{"formula": "TlSrGe4N7", "sg": "P31c", "case": "no spin", "xc": "r2SCAN", "volume [Å³/atom]": 13.1}
{"formula": "Zr3WC4", "sg": "P63/mmc", "xc": "r2SCAN", "volume [Å³/atom]": 12.2}
{"formula": "V2W3Hg", "sg": "P4/nmm", "xc": "r2SCAN", "volume [Å³/atom]": 16.0}
{"formula": "CoPd4Pt2Cu", "sg": "P4/mmm", "xc": "r2SCAN", "volume [Å³/atom]": 14.2}
{"formula": "KMoO3", "sg": "Cmcm", "xc": "r2SCAN", "volume [Å³/atom]": 13.5}
{"formula": "Tb19As7Se18", "sg": "Cm", "xc": "r2SCAN+rVV10", "volume [Å³/atom]": 27.5}
{"formula": "trirutile Ta2VO6", "xc": "r2SCANh", "volume [Å³/atom]": 11.5, "measured": "volume 11.05 Å³/atom (diffraction)"}
{"formula": "Zr2CN", "sg": "I41/amd", "xc": "r2SCAN", "volume [Å³/atom]": 12.6}
{"formula": "iridium trioxide", "sg": "Im-3", "xc": "r2SCAN", "volume [Å³/atom]": 16.4}
{"formula": "Mg2AsN3", "sg": "Cmc21", "xc": "r2SCANh", "volume [Å³/atom]": 11.9}
{"formula": "TiV2AlB4", "sg": "P63/mmc", "xc": "PBEsol", "volume [Å³/atom]": 9.8}
{"formula": "Mg3Pt17Ga4", "sg": "P422", "xc": "r2SCAN", "volume [Å³/atom]": 15.0}